Simulation summary

* Ga1 In1 P1 Sb1 in No. 156, (112̄0)-oriented surface, 4.2 Å thin film: MACE-MPA-0 (machine-learned potential) surface energy σ 0.40 J/m^2
* orthorhombic GeSe, nanosheet, 4-layer stack: DFT-LDA electron affinity (EA) 4.00 eV [measured: GeSe (Pnma): electron affinity = 4.27 eV (ionisation energy less the band gap)]
* MnP, (100) film, about 8 Å thick, with Te for the outermost P: DFT (PBE) density of states within about 0.2 eV of the Fermi energy 0.683 states/eV per atom, degree of spin polarisation around E_F -35.32 %, maximum spin magnetic moment on a single atom 2.795 Bohr magnetons
* HfCoNiSi2 in C2/m, (010) surface, 5.5 Å film: r2SCAN+rVV10 density of states within about 0.2 eV of the Fermi energy 0.831 states/eV per atom
* Ba1 Nb2 O6 in No. 162: DFT (PBE) elastic tensor component C33 89.48 GPa, elastic tensor component C44 25.37 GPa, highest Γ-point phonon frequency of the simulation cell 719.5 cm⁻¹, Hill-averaged Poisson ratio 0.332, longitudinal wave velocity of the polycrystalline aggregate 5.183 km/s, transverse acoustic velocity v_T in polycrystalline form 2.600 km/s
* Al1 Sb1: PET-MAD-S 1.6 (machine-learned potential) average volume per atom 29.6 Å³/atom [measured: volume = 28.86 Å³/atom (diffraction)]
* Au2 Mn1 in No. 139, (0 0 1)-oriented surface, 17.4 Å thin film: PET-OMat-S (machine-learned potential) surface energy σ 1.17 J/m^2
* Ge1 Si1 W1 in No. 59, (0 1 0)-oriented surface, 12.0 Å thin film: DFT (PBEsol) workfunction 4.52 eV
* Nb1 O4 Y1 in No. 13, (0 0 1)-oriented surface, 10.5 Å thin film: DFT (PBEsol) ionization energy 7.22 eV
* α-ZrSi in No. 62, (0 1 0)-oriented surface, 3.8 Å thin film: DFT (PBE) density of states within about 0.2 eV of the Fermi energy 0.593 states/eV per atom
* Al1 N3 Sc2 in No. 36, (1 0 0)-oriented surface, 16.0 Å thin film: TPSS electron affinity (EA) 1.56 eV
* Hf1 Pt1 S2 Se2 in No. 6, Sb substitutional on Se (Sb_Se) (next to 2 Hf and 1 Pt), 1 out of 8: PBE+D3(BJ) substitution energy E_sub 1.34 eV
* Co2 Sb2 Ti1 Zr1 in No. 115: r2SCAN meta-GGA ρ_calc 7.826 g/cc, ⟨d_NN⟩ 2.575 Å, average distance from Ti to its 4 nearest neighbors 2.557 Å, average distance from Zr to its 4 nearest neighbors 2.611 Å
* Ni1 Ru1 Si2 in No. 4, (0 0 1)-oriented surface, 4.6 Å thin film: SevenNet-l3i5 (machine-learned potential) surface energy σ 1.60 J/m^2
* S1 Se1 W1 in No. 12, nanosheet, 1-layer: DFT (PBE) electron affinity (EA) 3.64 eV
* Cu1 Se1 in No. 59, nanosheet, 1-layer: PBE+D3(BJ) E_f 0.08 eV/atom